rhombohedral HfSn3S7Se [R3m, No. 160] by TASK => calculated smallest direct gap 1.527 eV
alpha-GeSe [Pnma] by HSE => calculated smallest direct gap 1.404 eV [experiment: smallest direct gap = 1.15 eV (single crystal, room-temperature absorption)]
PbZn5S6 [P3m1] by SCAN => calculated smallest direct gap 1.281 eV
triclinic C12H12N2Te2 [P-1, No. 2] by HSE06+D3 => calculated smallest direct gap 2.273 eV